Simulation summary

* orthorhombic Ti₂AgAu (space group Pmm2, no. 25), 1 + 1 superlattice: LDA (VWN) electronic density of states near the Fermi level (within about 0.4 eV) 1.309 states/eV per atom, spin polarization around the Fermi energy 1.99 %
* Fe2CoNi4W (space group P4/mmm), 2 + 2 superlattice: LDA electronic density of states near the Fermi level (within about 0.4 eV) 1.010 states/eV per atom, spin polarization around the Fermi energy -27.09 %, maximum local spin moment 2.522 Bohr magnetons
* hexagonal niobium ditelluride (NbTe₂) (space group P6̄m2, no. 187): OFR2 electronic density of states near the Fermi level (within about 0.4 eV) 0.778 states/eV per atom
* Cr2As (space group Fm-3m): HSE06 (remark: not the ground state) electronic density of states near the Fermi level (within about 0.4 eV) 0.330 states/eV per atom, spin polarization around the Fermi energy -43.84 %, maximum local spin moment 3.261 Bohr magnetons [measured: Cr2As (P4/nmm): ordered moment = 0.4 μB (for Cr, neutron diffraction)]